Computed values

We ran the RPA on the volume (on r2SCAN's orbitals) on manganese tetraboride (No. 58) and found that its volume by the RPA is 7.30 Å³ per atom. When MnB4 (C2/m) is measured, the volume is 7.33 Å³/atom (diffraction). When KFeH4P4O14 (P-1) is calculated with r2SCAN+U+rVV10, the bulk modulus is 41 GPa. We ran r2SCAN on FeGa4Al (I4/mcm) and found that its volume is 15.8 Å³/atom. We ran r2SCAN+rVV10 on Zn2CrS4 (C2/m) and found that its volume is 20.4 Å³/atom. We ran r2SCAN+U on Na7CuOs4Ta4O24 (R3) and found that its volume is 11.3 Å³/atom. When Co3ZnGa3 (Pmmm) is calculated with r2SCAN, the net magnetic moment is 0.00 μB/atom. We ran r2SCAN on In2S3 (I41/amd) and found that its volume is 24.1 Å³/atom. As measured, it has a volume of 23.49 Å³/atom (293 K, diffraction). When As4 Hg9 O16 (No. 161) is calculated with r2SCAN+rVV10, the density is 9.11 g/cm³, the energy above competing phases is -9 meV/atom and the cohesive energy is 3.15 eV/atom. We ran r2SCAN+rVV10 on C1 Cl1 La1 (No. 12) and found that its formation energy is -1.54 eV/atom. We ran r2SCAN+U on Cd1 Cu3 O12 Tc4 (No. 204) and found that its bulk modulus is 233 GPa. When Li2PtO2 (Immm) is calculated with r2SCAN, the shear modulus is 48 GPa and the Young's modulus is 124 GPa. When magnesium metasilicate (No. 12) is calculated with HSE06, the theoretical band gap is 6.63 eV. In the lab, MgSiO3 (enstatite, Pbca) shows a band gap of 8.8 eV (300 K, normal-incidence specular reflectance). We ran G0W0 with the Bethe-Salpeter equation (from r2SCAN) on P2 S6 Zr1 (No. 84) (remark: estimated for the indirect exciton, with the direct one at 2.86 eV) and found that its theoretical optical gap by G0W0 and the Bethe-Salpeter equation is 2.51 eV. When NaCa3RuO6 (R-3c) is calculated with r2SCAN, the largest atomic moment is 1.55 μB, the magnetisation is 0.00 T and the lead of parallel spins over the best other order is -29 meV per magnetic atom. We ran r2SCAN+U on Ni1 O5 Si1 Ti1 (No. 12) and found that its density is 3.74 g/cm³ and its energy above competing phases is 36 meV/atom. We ran r2SCAN on GaHfN (P3m1) and found that its volume is 13.9 Å³/atom. We ran r2SCAN+rVV10 on CaPb2 (R-3m) and found that its density is 7.57 g/cm³, its energy above competing phases is 73 meV/atom, its cohesive energy is 3.22 eV/atom and its states at Fermi level is 0.16 per eV per atom. We ran r2SCAN0 on α-quartz silicon dioxide (No. 154) and found that its theoretical least direct gap is 9.33 eV, its density is 2.66 g/cm³ and its energy above competing phases is -396 meV/atom. Experimentally, it has a density of 2.6 g/cm³ (quartz, 293 K). Experimentally, SiO2 (P42/mnm) has an optical gap of 8.75 eV (single crystal, 290 K, optical absorption threshold). When silver tetraiodozincate (No. 82) is calculated with r2SCAN, the bulk modulus is 17 GPa. When tetragonal diiron boride is calculated with r2SCAN, the net magnetic moment is 1.55 μB/atom. In experiments on it, the saturation moment per atom is 1.27 μB (0 K, absolute saturation). When Hf2 Se5 (No. 63) is calculated with r2SCAN+rVV10, the formation energy is -1.26 eV/atom. We ran HSE06 on Gd3Al5O12 (P-3m1) and found that its net magnetic moment is 0.00 μB/atom. When Ni2 Pd2 Pt1 (No. 166) (double counting: fixed, bands: pbesol, kelvin: 600) is calculated with PBEsol+DMFT at 600 K with a fixed double counting, the magnetic ions' share of the states at the poorer edge of the gap by DMFT, taken as 0 if there is no gap or a wide band sets it is 0.00 %. When the (213) surface of Mn2FeRu (I4/mmm) is calculated with r2SCAN, the surface energy is 2.25 J/m2. When Cr2 Ga1 Ge1 (No. 11) is calculated with r2SCAN, the theoretical band gap is 0.00 eV. When Mn2Ir (P-1) is calculated with r2SCAN, the net magnetic moment is 0.00 μB/atom. We ran r2SCAN+rVV10 on vanadium ditelluride (No. 58) and found that its volume is 26.3 Å³/atom. In the lab, VTe2 (C2/m) shows a volume of 24.47 Å³/atom (diffraction). When H1 N1 O5 Si3 (No. 8) is calculated with r2SCAN+rVV10, the shear modulus is 27 GPa and the Young's modulus is 59 GPa. We ran r2SCAN on the (001) Ir3 Te1 surface (No. 129) and found that its work function is 3.93 eV. We ran the RPA on formation and cohesion (on r2SCAN's orbitals) on Cr5 Ta2 Ti1 V1 (No. 166) (remark: from hcp Ti) and found that its formation energy by the RPA is -0.13 eV per atom. We ran r2SCAN on In2 Mo1 O6 (No. 76) and found that its density is 6.24 g/cm³, its energy above competing phases is 36 meV/atom and its cohesive energy is 4.99 eV/atom. When Cs1 F20 In3 N1 O2 Sc3 (No. 2) (start: r²SCAN) is calculated with GW (G₀W₀@r2SCAN), the theoretical band gap is 8.57 eV.